Mn2Sn3O8 (P63mc), temperature: 300 | Boltzmann equation in r2SCAN+U (remark: without scattering by spins) | r2SCAN+U direction-averaged lattice thermal conductivity κL at 300 K: 8.51 W/(m·K) | lattice thermal conductivity along the least conductive direction at 300 K (BTE, r2SCAN+U): 5.13 W/(m·K) | lattice thermal conductivity anisotropy κ_max/κ_min at 300 K (r2SCAN+U, BTE): 1.99
wulfenite (PbMoO4) | r2SCAN | V/N: 15.0 A^3/atom; vs expt.: volume = 14.88 Å³/atom (diffraction)
ThHf2N4 (Cmcm, No. 63) | HSE06 with spin-orbit coupling | minimum direct gap minus fundamental gap from HSE06 with spin-orbit coupling: 0.49 eV | decrease in the HSE06 bandgap on including SOC: 0.02 eV
CdO (Pm-3m, No. 221) | r2SCAN | V/N: 12.1 A^3/atom; vs expt.: CdO (Fm-3m): volume = 12.94 Å³/atom (diffraction)
NaAlF4 (Cmcm, No. 63) | r2SCAN | mass per unit volume: 2.95 g/cm^3 | energy above the lowest-energy combination of other phases: 2 meV per atom | cohesive energy of the solid: 4.98 eV per atom
ordered CuGaSe0.5S1.5 (C2, No. 5) | r2SCAN | net magnetic moment μ: 0.00 Bohr magnetons per atom
K5Sn2 (R-3m, No. 166) | r2SCAN+rVV10 | formation energy from the elements: -0.19 eV per atom
RaCaCu2O4 (P4/mmm) | Boltzmann equation in r2SCAN+U (remark: without scattering by spins) | lattice thermal conductivity anisotropy κ_max/κ_min at 300 K (r2SCAN+U, BTE): 2.58 | lattice thermal conductivity along the least conductive direction at 300 K (BTE, r2SCAN+U): 2.40 W/(m·K) | average lattice thermal conductivity at 300 K from the Boltzmann transport equation with r2SCAN+U: 4.91 W/(m·K) | r2SCAN+U direction-averaged lattice thermal conductivity κL for 50 nm grains at 300 K: 3.6 W/(m·K)
Cu2ZnO4 (I4_1/amd, No. 141) | r2SCAN | mass per unit volume: 5.57 g/cm^3 | energy above the lowest-energy combination of other phases: 36 meV per atom | cohesive energy of the solid: 3.84 eV per atom
ordered Sc0.5In0.5N (Pmc2_1, No. 26), (120) surface plane | r2SCAN | surface energy per unit area: 1.59 J/m2
Mo4N3 (Imm2) | r2SCAN | formation energy from the elements: -0.46 eV per atom
Sb4AsSe7 (P-3m1, No. 164) | rev-vdW-DF2 | net magnetic moment μ: 0.00 Bohr magnetons per atom